Simulation summary

cubic ILi | MACE-MPA-0 (machine-learned potential) | volume: 27.7 Å³/atom [measured: volume 27.00 Å³/atom (diffraction)]